First-principles data

## Gd₂O₃ (space group C2/m)
SevenNet-0 (machine-learned potential) results
cell volume per atom: 14.5 A^3/atom
expt.: Gd2O3 (Ia-3): volume 15.80 Å³/atom (293 K, diffraction)

## La2YGa3N6 (space group C2)
SOGGA results
cell volume per atom: 14.3 A^3/atom

## AgIn₈ (space group I4/mmm)
r2SCAN+SOC results
cell volume per atom: 24.8 A^3/atom

## Mn₂VGeN (space group I4/mcm)
PET-OMat-S (machine-learned potential) results
cell volume per atom: 11.3 A^3/atom

## Mg₂Zn₆Se₃STe₄ (space group Fmm2)
optPBE-vdW results
cell volume per atom: 27.2 A^3/atom

## Ga₂SnBi₂ (space group I4/mmm)
MACE-MPA-0 (machine-learned potential) results
cell volume per atom: 27.1 A^3/atom

## ZnPb₃S₄ (space group P-1)
DFT (PBEsol) results
cell volume per atom: 23.3 A^3/atom

## HfZr₂Au (space group P4/mmm)
DFT (PBEsol) results
cell volume per atom: 20.6 A^3/atom